With r2SCAN+SOC, we obtain for HgZnC4N4S4 (I-4) a formation energy of 0.05 eV atom⁻¹.

Calculations on ordered In1.5Al0.5S3 (Cm) with LDA yield a formation energy of -0.89 eV atom⁻¹.

Experiment gives Pt2Al3 (P-3m1) a formation enthalpy of -0.9846 eV/atom (quoted from the de Boer and Pretorius compilations). With HSE06, we obtain for Pt2Al3 (I4/mmm) a formation energy of -0.97 eV atom⁻¹.

Calculations on Hf3TiRh4As4 (P-43m) with HSE06 yield a formation energy of -1.20 eV atom⁻¹.

With PBEsol, we obtain for Cd3SeTe2 (Pmm2) a formation energy of -0.43 eV atom⁻¹.

Calculations on ordered Sc0.5Al0.5N (R3m) with LAK (remark: doubtful: it includes the strain energy of another functional's geometry) yield a formation energy of -1.57 eV atom⁻¹.

Calculations on Au5SiSb (P4/mmm) with PBEsol yield a formation energy of -0.02 eV atom⁻¹.

Calculations on Sr2Ir2ZnCd3 (Pm) with MACE-MPA-0 (machine-learned potential) yield a formation energy of -0.16 eV atom⁻¹.

With PBEsol, we obtain for CaRh2GaSi (I4mm) a formation energy of -0.87 eV atom⁻¹.

Calculations on Be3CdSeTe3 (R3m) with AM05 (remark: doubtful: it includes the strain energy of another functional's geometry) yield a formation energy of -0.33 eV atom⁻¹.

Calculations on AgSb3 (R-3m) with PET-OMat-S (machine-learned potential) yield a formation energy of 0.09 eV atom⁻¹.

With rSCAN, we obtain for BaPtAs (P-6m2) a formation energy of -1.09 eV atom⁻¹.

Calculations on Cs2TeBr4I2 (I4/mmm) with LDA (remark: doubtful: it includes the strain energy of another functional's geometry) yield a formation energy of -1.30 eV atom⁻¹.

With HSE06+D3(BJ), we obtain for AuN2Te (P-1) a formation energy of 0.07 eV atom⁻¹.

Calculations on HfCrAg (P4/nmm) with r2SCAN yield a formation energy of 0.12 eV atom⁻¹.

Calculations on AgZnGaAl2 (I4mm) with r2SCAN-L (remark: doubtful: it includes the strain energy of another functional's geometry) yield a formation energy of 0.09 eV atom⁻¹.

With r2SCAN, we obtain for magnesium silicon nitride (MgSiN2) (Cm) a formation energy of -1.22 eV atom⁻¹.

Calculations on La4Y4BiSb3 (I4mm) with r2SCAN yield a formation energy of -0.99 eV atom⁻¹.

With PBEsol, we obtain for Mg2Ge2As3P (C2) a formation energy of -0.24 eV atom⁻¹.

With r2SCAN+D3(BJ)-ATM, we obtain for CuAl3P2S2 (P-4m2) a formation energy of -0.86 eV atom⁻¹.

With LDA, we obtain for Zr3AgAl3Si2 (P-62m) a formation energy of -0.60 eV atom⁻¹.

With r2SCAN+rVV10, we obtain for NbPt2Al (P4/mmm) a formation energy of -0.87 eV atom⁻¹.

Calculations on AlB2-type YB2 (P6/mmm) with MS0 (remark: doubtful: it includes the strain energy of another functional's geometry) yield a formation energy of -0.57 eV atom⁻¹.

With RPA@r2SCAN, we obtain for Ti3VGa2N2 (P3m1) a formation energy of -1.11 eV atom⁻¹.